DFT results

Al1 O3 Sc1 in R3c was studied in DFT-PBEsol, where its calculated E$_{gap}$ equals 4.70 eV.
Experiment gives bulk BaS (rock salt, Fm-3m) a band gap of 3.78 eV (indirect). Within DFT-PBE, the (110) surface of rock-salt BaS in Fm-3m (6.7 Å film) is found to have a calculated E$_{gap}$ of 1.08 eV.
In experiments on bulk Ga2O3 (α, corundum, R-3c), the band gap is 5.1 eV. Within HSE06@PBE, the (0001) facet of α-Ga$_{2}$O$_{3}$ in R-3c (film thickness 9.0 Å) is found to have a calculated E$_{gap}$ of 4.62 eV.
Experimentally, bulk Ba1 N2 Si1 (Cmce) has an optical gap of 4.1 eV (roughly, at an unstated temperature). Within HSE06@PBE, the (001) facet of Ba1 N2 Si1 in Cmce (film thickness 11.5 Å) is found to have a calculated E$_{gap}$ of 2.95 eV.